Computed values

[HSE06+D3] solid hydrogen peroxide (HO), at 6 GPa: calculated band gap = 7.4 eV
[PBEsol] Ti3ZnGa3Ge2 in P-62m: formation energy = -0.3 eV/atom
[PBEsol] Pt3AuAl8 in Pm-3m: volume = 17 Å³/atom
[r2SCAN] wurtzite AlAs in P63mc, -2.4% uniaxial strain along [0001]: energy relative to the unstrained cell = 6.270 meV/atom, uniaxial stress, positive in tension = -3.651 GPa
[HSE06] ordered Mg₀.₂Hg₀.₄Zn₀.₄Te in Imm2: formation energy = -0.6 eV/atom
[MACE-MPA-0 (machine-learned potential)] BaSrLaRuO₆ in R3, +3% strain applied along the [112̄0] axis (remark: not the ground state; without LO-TO splitting): highest zone-center phonon frequency = 685 cm-1
[PET-MAD-S 1.6 (machine-learned potential)] MgZn₂O₃ in P6₃mc: mean lattice thermal conductivity at 300 K = 35.17 W/(m K), lattice thermal conductivity across the c axis at 300 K = 38.41 W/(m K), lattice thermal conductivity along the c axis at 300 K = 28.70 W/(m K), mean lattice thermal conductivity at 300 K with a single isotope of each element = 38.51 W/(m K)
[r2SCAN] Ti6Mn3Al2Tl in Cmmm: formation energy = -0.2 eV/atom
[LDA] HfSiO4 in I41/amd, -3% uniaxial strain along [110]: calculated smallest direct gap = 5.548 eV
[DD-RSH-CAM] CuYGeS₄ in I4̄: calculated band gap = 2.3 eV
[r2SCAN+rVV10] MnCo2Pd in P4mm, at 3 GPa: net magnetic moment = 2.0 μB/atom
[HSE06] Ba3NP in P63/mmc: density = 5.137 g/cm³, mean distance to the nearest neighbour = 2.825 Å, lattice constant a = 7.242 Å, lattice constant c = 6.503 Å, mean distance from the P site to its 12 nearest neighbours = 3.751 Å
[AM05] ordered MgMnSe₀.₅Te₁.₅ in P4̄m2 (remark: not the ground state; doubtful: it includes the strain energy of another functional's geometry): formation energy = -0.4 eV/atom
[PBEsol] TiIrP in F4̄3m: elastic constant C44 = 92.36 GPa, Poisson's ratio (Hill average) = 0.343, longitudinal speed of sound in a polycrystal = 5.598 km/s, transverse speed of sound in a polycrystal = 2.737 km/s, elastic Debye temperature = 364.9 K
[LDA] Rb₄HI₃ in Pm3̄m: mean electron effective mass = 0.54 m_e
[PBEsol] β-cristobalite SiO₂ in I4̄2d, +1% strain applied along the [100] axis: volume = 16 Å³/atom; vs observed: unstrained SiO2 (P3121): volume = 12.58 Å³/atom (diffraction)
[SevenNet-l3i5 (machine-learned potential)] CsAgO₂ in C2/c: volume = 26 Å³/atom
[MACE-MPA-0 (machine-learned potential)] Sr₃ZnGa₃Si₂ in P6̄2m (remark: without LO-TO splitting): highest zone-center phonon frequency = 222 cm-1
[SOGGA] CoNi2IrAl4 in Pmmm: volume = 12 Å³/atom
[r2SCAN] Sr₄ZrPb₃O₁₂ in P1̄, biaxial ε∥ = +0.8%, (010) plane: volume = 15 Å³/atom
[PBEsol] ordered Ta₀.₅Nb₀.₅As₀.₅P₀.₅ in Pmm2, biaxial ε∥ = -2%, (001) plane: volume = 16 Å³/atom
[r2SCAN] NaIrTe₂ in P3̄m1: volume = 25 Å³/atom
[r2SCAN] CuAlSnS4 in I-4: mean electron effective mass = 0.28 m_e
[r2SCAN] CoIn₂ in I4/mcm (remark: doubtful): formation energy = 0.0 eV/atom
[MACE-MPA-0 (machine-learned potential)] Hg₃Zn₃S₂Te₄ in P3m1: volume = 30 Å³/atom
[PBEsol] B33 ZrAl: transverse speed of sound in a polycrystal = 3.708 km/s, elastic Debye temperature = 457.1 K
[HSE06] Ta₃AsP₂ in P6̄m2: volume = 16 Å³/atom
[MACE-MPA-0 (machine-learned potential)] Ba₃CdO₄ in Cmmm (remark: without LO-TO splitting): highest zone-center phonon frequency = 401 cm-1
[optB88-vdW] Ti2Ta5Nb in I4/mmm: volume = 18 Å³/atom
[HSE06] ordered Hg₀.₅Cd₀.₅Se₀.₇₅Te₀.₂₅ in Pm (remark: doubtful: the gap is so narrow that the bands may be inverted): hole mass (harmonic mean over directions) = 0.093 m_e
[PBEsol] LuZn in Pm-3m, on the lattice of ZrZn: density of states within about 0.2 eV of the Fermi level = 0.942 states/eV per atom, mean Fermi velocity = 3.365 10⁵ m/s, Drude plasma energy (mean over directions) = 4.746 eV, resistivity times mean free path, ρλ (mean over directions) = 9.662 10⁻¹⁶ Ω m²
[PET-OMAD-S (machine-learned potential)] Cu2TlAlS4 in I-42m: formation energy = -0.5 eV/atom